Simulation summary

* Pd3Au3Sn2 (Pmm2), at 8 GPa: PBEsol volume 16.2 Å³ per atom
* W2MoSi6 (C222, orthorhombic), -1.6% biaxial strain parallel to (100): PET-MAD-S 1.6 (machine-learned potential) volume 12.9 Å³ per atom
* berlinite (AlPO4) (P3_221, trigonal): PBE+D3(BJ) volume 12.6 Å³ per atom [experiment: volume 12.88 Å³/atom (298 K, diffraction)]
* Ge7C (P3m1), -1.6% biaxial strain in the (0001) plane: GFN1-xTB (tight binding) volume 21.0 Å³ per atom
* Ti3S2 (R32, rhombohedral): LDA volume 15.6 Å³ per atom
* Mn6IrPt (P-6m2, hexagonal), +0.5% biaxial strain parallel to (0001): PBE volume 11.9 Å³ per atom
* cubic perovskite SrTiO3: LDA volume 11.5 Å³ per atom [experiment: volume 11.91 Å³/atom (diffraction)]
* LaY5Al2O12 (Cm, monoclinic): r2SCAN volume 13.4 Å³ per atom
* Mg2Zn3O5 (R3m), -1.6% biaxial strain in the (0001) plane: PET-OMat-S (machine-learned potential) volume 12.1 Å³ per atom
* SnScAlO4 (R3m, rhombohedral), 4 GPa: MACE-MPA-0 (machine-learned potential) volume 12.2 Å³ per atom
* PtCu2 (C2/m, monoclinic): PBE volume 13.3 Å³ per atom
* Fe5Ni3 (C2, monoclinic), -4.5% [010] uniaxial strain: PBEsol volume 10.8 Å³ per atom
* InGa3O6 (Cm), -2.4% biaxial strain in the (100) plane: GFN1-xTB (tight binding) volume 12.2 Å³ per atom
* wurtzite InAs (P63mc), -2% biaxial strain in the (0001) plane: SevenNet-0 (machine-learned potential) volume 28.9 Å³ per atom [experiment: unstrained InAs (F-43m): volume 27.79 Å³/atom (diffraction)]
* WSeTe (P3m1), -3.6% biaxial strain in the (0001) plane: rev-vdW-DF2 volume 21.8 Å³ per atom
* berthierite (FeSb2S4) (Pnma, orthorhombic), -0.8% [100] uniaxial strain: PET-OMat-S (machine-learned potential) volume 20.3 Å³ per atom [experiment: unstrained FeSb2S4 (Pnma): volume 21.65 Å³/atom (diffraction)]
* Ba2TiRuO6 (P4/mmm, tetragonal): LDA volume 12.1 Å³ per atom
* cubic ReO3, 5 GPa: PBEsol volume 13.1 Å³ per atom [experiment: ReO3 (Pm-3m) at ambient pressure: volume 13.02 Å³/atom (diffraction)]
* MgZn2-type ScFe2, -2% biaxial strain parallel to (10-10): PET-OMat-S (machine-learned potential) volume 13.6 Å³ per atom [experiment: unstrained ScFe2 (Fd-3m): volume 14.53 Å³/atom (diffraction)]
* GeC4Si3 (P3m1), at 10 GPa: GFN1-xTB (tight binding) volume 11.2 Å³ per atom
* Sr2ZrTiO6 (P4mm, tetragonal): MACE-MPA-0 (machine-learned potential) volume 13.7 Å³ per atom
* HfZrTi2W8 (P3m1, trigonal): r2SCAN volume 17.8 Å³ per atom
* Li5InN2Te (P4/mmm, tetragonal): PET-OMat-S (machine-learned potential) volume 16.9 Å³ per atom
* HfZr4Ti3Si8 (Pm): PBE volume 16.7 Å³ per atom
* Sc3CuS3Te2 (P-62m): PBEsol volume 31.9 Å³ per atom
* SrSc2NbO6 (Pmc2_1, orthorhombic): PBEsol volume 11.8 Å³ per atom
* VSiO4 (I4_1md, tetragonal): MACE-MPA-0 (machine-learned potential) volume 9.1 Å³ per atom
* AuAgSb3 (C2, monoclinic): PBE volume 26.0 Å³ per atom
* Ga2B2N3P (Pmm2, orthorhombic): LDA volume 13.1 Å³ per atom
* cubic BAs, -1.6% biaxial strain parallel to (001): GFN1-xTB (tight binding) volume 12.8 Å³ per atom [experiment: unstrained BAs (F-43m): volume 13.63 Å³/atom (diffraction)]
* KLaHf2O6 (Amm2, orthorhombic): revPBE volume 14.4 Å³ per atom
* Sn4Ge3C (P-43m, cubic), 3 GPa: GFN1-xTB (tight binding) volume 23.1 Å³ per atom